| Compound | Space group | Case | Functional | Result | experiment |
|---|---|---|---|---|---|
| Hf2Ni3Al5 | Cmc21 | (041) surface, no spin | r²SCAN | surface energy γ 2.01 J/m2 | - |
| Y3Rh intermetallic | #62 | (011) surface plane | r²SCAN | surface energy γ 1.13 J/m2 | - |
| SrZrSe3 | Pnma | compare: mixture | LDA | DFT-LDA atomic volume 24.11 Å3/atom; formation energy in the local density approximation -1.660 eV per atom | - |
| Y3Ni6In2 intermetallic | #229 | - | r²SCAN | ΔH_f -0.38 eV per atom | - |
| alpha-quartz beryllium fluoride | #152 | - | r²SCAN | ΔH_f -3.50 eV per atom | formation enthalpy -1026.8 kJ/mol (quartz type, 298 K) |
| LiLa2RuO6 | P21/c | - | PBE0 | electronic band gap at the PBE0 level 3.30 eV | - |
| CoCu2SiO5 | #12 | - | r2SCAN+U | ΔH_f -1.67 eV per atom | - |
| Fe5Co4 | I4/mmm | - | r²SCAN | net magnetization 2.39 μ_B/atom | - |
| pyrite-type nickel diarsenide | #205 | (211) surface plane, spin polarization neglected | r²SCAN | surface energy γ 1.12 J/m2 | - |
| Cs3AuSn4 intermetallic | #59 | start: r²SCAN, carriers: electrons | G0W0@r2SCAN, with spin-orbit coupling where it matters, averaged at 300 K | G0W0 avg. electron mass m* 0.52 m_e | - |
| ZrTa2Se6 (zirconium tantalum selenide) | #12 | - | r2SCAN+rVV10 | atomic volume 23.1 Å3/atom | - |
| alpha-molybdenum ditelluride | - | - | HSE06, with r2SCAN's spin-orbit correction | calculated cell absorber E_g 1.17 eV | band gap 1.0 eV (2H, indirect, bulk) |
| ZrCuSiAs-type MnLaAsO | #129 | - | r²SCAN | atomic volume 19.2 Å3/atom | - |
| β-TeI | C2/m | - | rev-vdW-DF2 | atomic volume 38.4 Å3/atom | volume 37.97 Å³/atom (diffraction) |
| TeBr2 | P1 | (011) surface | r2SCAN+rVV10 | surface energy γ 0.16 J/m2 | - |
| wurtzite-stannite CdLi2GeS4 | - | - | r2SCAN+rVV10 | net magnetization 0.00 μ_B/atom | - |
| RhSn2 intermetallic | #140 | - | r²SCAN | modulus of rigidity (G) 55 GPa; Young's modulus (Y) 143 GPa | - |
| Ir3Sn7 intermetallic | #229 | - | r²SCAN | ΔH_f -0.25 eV per atom | - |
| ZrFe3 | P63/mmc | - | r²SCAN | atomic volume 14.3 Å3/atom | - |
| zinc indate (ZnIn2O4) | #74 | - | r²SCAN | density 6.74 g/cm³; energy of cohesion 4.24 eV per atom | - |
| Y2CuS (yttrium copper sulfide) | #63 | - | r²SCAN | modulus of rigidity (G) 39 GPa; Young's modulus (Y) 101 GPa | - |
| Ag2BaSiTe4 | #23 | - | r2SCAN+rVV10 | calculated electronic band gap 0.00 eV | - |
| CrPdSbO6 | #102 | - | r2SCAN+U | density 6.47 g/cm³; signed distance to the hull of all other phases (positive above) 7 meV per atom | - |
| BaNaPS4 | #11 | (10-1) surface plane | r2SCAN+rVV10 | surface energy γ 0.31 J/m2 | - |
| magnesium oxide (MgO) | - | - | r2SCANh | calculated minimum direct band gap 6.64 eV; density 3.63 g/cm³; signed distance to the hull of all other phases (positive above) -1589 meV per atom | band gap 7.8 eV (rock-salt, approximate), density 3.58 g/cm³ (Irtran 5) |
| Ni2HfSb (nickel hafnium antimonide) | #194 | - | r²SCAN | net magnetization 0.00 μ_B/atom | - |
| ordered Ga0.25Al0.75N | #6 | - | AFQMC on cohesion (with the RPA's size correction) | atomisation energy per atom calculated with AFQMC 5.54 eV per atom; correlation fraction of the cohesive energy (E_coh^corr/E_coh) 36 % | - |
| AuCu I | - | (101) surface plane | r²SCAN | work function Φ 4.97 eV | - |
| rock-salt boron phosphide | - | - | r²SCAN | net magnetization 0.00 μ_B/atom | - |
| ReCo2 | Fd-3m | - | r²SCAN | modulus of rigidity (G) 118 GPa; Young's modulus (Y) 313 GPa | - |
| Hf2NiAl3 intermetallic | #166 | (11-23) surface plane | r²SCAN | surface energy γ 2.03 J/m2 | - |
| MgTi4Co5 intermetallic | #166 | (0001) surface plane | PBEsol | surface energy γ 1.77 J/m2 | - |